Calculated properties

DFT-PBE predicts that ordered NbAs₀.₅P₀.₅ (No. 44) has a cell volume per atom of 16.8 Å³/atom.

DFT-HSE06 predicts that a nanosheet of ScBiSe₂Te (two layers, parallel, Te over a deeper Se) (remark: doubtful: the step to a band edge, which was taken from another method's bands, may not hold here) has an ionization energy of 6.58 eV.

DFT-r2SCAN predicts that ordered In₀.₅Ga₀.₂₅Al₀.₂₅Sb₀.₅As₀.₅ (No. 115) (4 + 4 superlattice) has a reciprocal of the direction-averaged inverse hole effective mass of 0.079 m_e.

r²SCAN+D3(BJ) predicts that ordered In₀.₇₅Ga₀.₂₅Te₀.₅Se₀.₂₅S₀.₂₅ (No. 156) (1 + 1 superlattice) has an E_form of -0.51 eV per atom.

DFT-PBEsol predicts that ordered CdS₀.₅Te₀.₅ (No. 156) has a ρ_calc of 5.447 g/cm³, a mean nearest-neighbor separation of 2.600 angstrom, a unit cell dimension a of 4.351 angstrom, a c of 7.147 angstrom and a mean Te–neighbor distance (4 nearest neighbors) of 2.771 angstrom.

DFT-PBE gives ordered Sc₀.₅Ga₀.₅N (No. 123) an E_form of -0.87 eV per atom.

MACE-MPA-0 (machine-learned potential) gives Fe₂PdPtNi₄ (No. 25) (1 + 1 superlattice) an E_form of -0.10 eV per atom.

DFT-PBE gives ZrSiN2O (Cc) a mean Zr–neighbor distance (5 nearest neighbors) of 2.157 angstrom.

DFT-PBE gives Ru₂NiPtGeSi₃ (No. 6) (2 + 2 superlattice) a mean Pt–neighbor distance (6 nearest neighbors) of 2.526 angstrom and a mean Ni–neighbor distance (6 nearest neighbors) of 2.452 angstrom.

DFT-PBE gives scandium tantalate (No. 65) an incompressibility of 187 GPa.

GFN1-xTB (tight binding) predicts that CuAu-ordered Ga2AsP (P-4m2) (1 + 1 superlattice) has a cell volume per atom of 23.2 Å³/atom.

DFT-PBE gives Ta₂Nb₄C₃N₃ (No. 6) (1 + 1 superlattice) a mean N–neighbor distance (6 nearest neighbors) of 2.258 angstrom and a mean C–neighbor distance (6 nearest neighbors) of 2.248 angstrom.

r²SCAN+D3(BJ) predicts that a nanosheet of gallium(II) sulfide (two layers, parallel, S over S) has an ionization energy of 6.37 eV.

DFT-PBE gives Sn₂Si₂CGe₃ (No. 25) an electronic density of states near the Fermi level (within about 0.4 eV) of 0.148 states/eV per atom.

revPBE predicts that TiCo₂Al (No. 123) has an electronic density of states near the Fermi level (within about 0.4 eV) of 0.496 states/eV per atom, a spin polarization ratio near the Fermi energy of 51.45 % and a largest local magnetic moment (spin contribution) of 0.707 Bohr magnetons. Experiment gives TiCo2Al (Fm-3m) an ordered moment of 0.35 μB (for Co).

HSE06@PBE predicts that a nanosheet of WSeTe has a calculated band gap of 1.93 eV.

DFT-PBEsol gives ordered In₀.₅Al₀.₅ScO₃ (No. 146) an electron band mass of 0.49 m_e.

DFT (LDA) gives ordered Rb₀.₅K₀.₅Cl (No. 123) (1 + 1 superlattice) a shear modulus (VRH average) of 15.30 GPa, a Young's modulus (Voigt–Reuss–Hill average) of 38.82 GPa, a Hill-averaged Poisson ratio of 0.269, a longitudinal sound velocity vl (polycrystalline) of 3.901 km s⁻¹, an aggregate shear-wave velocity VS of 2.195 km s⁻¹ and a ΘD (elastic) of 246.8 K. In experiments on Rb0.5K0.5Cl (alloy, rock salt, Fm-3m), the shear modulus is 8.34 GPa (300 K, Hill average from single-crystal constants, resonance), the Poisson's ratio is 0.288 (300 K, Hill average from single-crystal constants, resonance), the longitudinal speed of sound is 3.393 km/s (300 K, Hill average from single-crystal constants, resonance), the transverse speed of sound is 1.851 km/s (300 K, Hill average from single-crystal constants, resonance) and the Debye temperature is 191 K (300 K, from elastic constants, Hill average from single-crystal constants, resonance).

rSCAN predicts that EuSrAu₂As₂ (No. 164) has an electronic density of states near the Fermi level (within about 0.4 eV) of 0.599 states/eV per atom, a spin polarization ratio near the Fermi energy of 73.48 % and a largest local magnetic moment (spin contribution) of 6.510 Bohr magnetons.

rVV10 predicts that a nanosheet of ordered In₀.₅Ga₀.₅S (two layers, turned 180°, S over In) (remark: doubtful) has an ionization energy of 6.46 eV.

DFT-PBEsol gives a nanosheet of MoSSe (remark: doubtful) an electron affinity of 4.44 eV.

PET-OMat-S (machine-learned potential) gives ordered Ga₀.₇₅Al₀.₂₅P₀.₅Sb₀.₂₅As₀.₂₅ (No. 8) (1 + 1 superlattice) an E_form of -0.32 eV per atom.

PBE+D3(BJ) gives zirconium tetrachloride (No. 13) a cell volume per atom of 27.6 Å³/atom. Experiment gives it a volume of 27.82 Å³/atom (diffraction).

DFT-PBE predicts that ordered SrSe₀.₅S₀.₅ (No. 123) (1 + 1 superlattice) has a reciprocal of the direction-averaged inverse hole effective mass of 0.472 m_e.